First-principles data

W2MoCr [Fm-3m] by MVS → density of states within about 0.2 eV of the Fermi energy 0.430 states/eV per atom, average Fermi velocity 4.359 10⁵ m/s
Nb3Ti2Mo4 [P-3m1], fixed Nb3W2Mo4 cell by SCAN (remark: doubtful) → density of states within about 0.2 eV of the Fermi energy 1.040 states/eV per atom
YZr2N3 [I4/mmm] by SevenNet-0 (machine-learned potential) → lowest optical-branch frequency at the BZ center (negative for an imaginary mode) 125.6 cm-1
SrZn2P2 [I4/mmm] by rSCAN → calculated energy band gap 0.51 eV [experimental value: SrZn2P2 (P-3m1): optical gap = 1.7 eV (an indirect gap, at an unstated temperature, from a diffuse-reflectance Tauc plot, on a powder)]
Nb6IrNi [Pm-3] by DFT-HSE06 → K0 223 GPa
PdNi3Ge2 [P4mm] by PET-OMat-S (machine-learned potential) → E_form -0.34 eV per atom
Rh2InSn [P4/mmm] by DFT-PBEsol → elastic tensor component C33 205.3 GPa, elastic tensor component C44 56.33 GPa, Drude plasma energy ħω_p averaged over directions 5.682 eV, basal-plane Drude plasma energy ħω_p 4.676 eV, unscreened plasma frequency along c 7.287 eV, (ρλ)_avg over directions 11.04 10⁻¹⁶ Ω m²
Ti2RhPtPb2 [P-6m2] by DFT-PBEsol → K0 150 GPa